C4H6N4O (P21/c): calculated and measured properties

### Volume
| source | value | notes |
|---|---|---|
| r2SCAN+rVV10 | 8.08 Å³/atom | calculated |
| lab | 8.48 Å³/atom | 173 K, diffraction |